Calculated properties

Task: estimate the DFT (LDA) result for hexagonal HfNbN2 [P-6m2].
Answer: V/N 10.9 A^3/atom

When unstrained AlN (P63mc) is measured, the volume is 10.43 Å³/atom (diffraction).
Task: estimate the MEAM (force field) result for wurtzite AlN (+0.8% equibiaxial strain in (11-20)).
Answer: V/N 10.5 A^3/atom